First-principles data

Compound  Space group  System  Functional  Remark  Result  expt.
Ti3GeTe8  P2  -  MACE-MPA-0 (machine-learned potential)  -  elastic-constant Debye temperature TD 198.5 K  -
Ba2ScRuO6  Fm-3m  -  rev-vdW-DF2+SOC  not the ground state  mean density of states in a window of roughly ±0.2 eV centred on EF 0.298 states/eV per atom; maximum local spin moment 1.667 μB; maximum absolute site-resolved orbital moment m_orb 0.033 μB  ordered moment 2.04 μB (for Ru, 3 K, neutron powder diffraction)
Sr4Bi2O  I4mm  -  r²SCAN  -  softest optical mode frequency at q = 0 (negative if unstable) 54.36 cm^-1; average lattice thermal conductivity at 300 K 1.538 W m-1 K-1; 300 K lattice thermal conductivity (LTC) transverse to the c axis 1.884 W m-1 K-1; c-axis lattice thermal conductivity at 300 K 0.848 W m-1 K-1; average κL at 300 K (isotopically pure) 1.541 W m-1 K-1  -
HfTiOS  R3m  -  HSE06  -  mean density of states in a window of roughly ±0.2 eV centred on EF 0.346 states/eV per atom; average vF 4.614 10⁵ m/s  -
W3MoS2Se6  Pmm2  -  LDA  -  enthalpy of formation -0.73 eV/atom  -
trigonal selenium  P3121  biaxial ε∥ = -0.75%, (10-10) plane  HSE06+D3  -  mean atomic volume 29.5 A^3/atom  unstrained Se (P3221): volume 27.10 Å³/atom (diffraction)
LaHBrI  R3m  -  LDA  -  directional harmonic mean hole mass ⟨1/mh*⟩⁻¹ 1.304 m0  -
Cd3Se2Te  P3m1  -  r²SCAN  -  mean atomic volume 30.9 A^3/atom  -
Rb4I3BrF4  Amm2  -  PBEsol  -  polycrystalline longitudinal sound velocity 2.557 km s⁻¹; polycrystalline transverse sound velocity 1.200 km s⁻¹; elastic-constant Debye temperature TD 131.2 K  -
AgZn2AlO4  I-42m  -  HSE06  -  calculated Eg (direct) 2.414 eV  -
TaNb3C2As2  P3m1  -  HSE06  -  calculated energy gap 0.00 eV  -
Ag2Pt5  I4/mmm  -  N12  -  calculated energy gap 0.00 eV  -
MgMn3Se3Te  P3m1  -  MACE-MPA-0 (machine-learned potential)  not the ground state  bulk modulus 43 GPa  -
InAlTe2  I4/mcm  -  PBEsol  -  enthalpy of formation -0.34 eV/atom  -
MgAg2SnS4  I-4  -  LDA  -  directional harmonic mean hole mass ⟨1/mh*⟩⁻¹ 0.323 m0  -
BeMgZn2Te4  P-42m  -  r2SCAN+SOC  -  mean atomic volume 28.3 A^3/atom  -
Sr2Au4ZnAgAl4  C2/m  P = 2 GPa  HSE06  -  mean density of states in a window of roughly ±0.4 eV centred on EF 0.278 states/eV per atom  -
Li2AgBiBr6  R3  same cell size and shape as Li2AgBiCl6  HSE06  -  calculated Eg (direct) 3.836 eV  -
TiCuAl2  Fm-3m  -  PBEsol  -  mean atomic volume 14.4 A^3/atom  -
Y6InBiC2  Fm-3m  -  AM05  doubtful: it includes the strain energy of another functional's geometry  enthalpy of formation -0.62 eV/atom  -
Nb6PtAg  Pm-3  -  PET-OMAD-S (machine-learned potential)  without LO-TO splitting  highest optical phonon frequency at Γ 243 cm^-1  -
Mg2HgSeTe2  P1  -  PBEsol  doubtful: it relaxed to a cell whose proportions differ from the given one's by over 8%  max. Γ phonon freq. (computed cell) 276.4 cm^-1  -
Sr4Se3Te  I4/mmm  same cell size and shape as Ba4Se3Te  r²SCAN  without LO-TO splitting  highest optical phonon frequency at Γ 116 cm^-1  -
TaTiSiC3  P3m1  -  HSE06  -  enthalpy of formation -0.11 eV/atom  -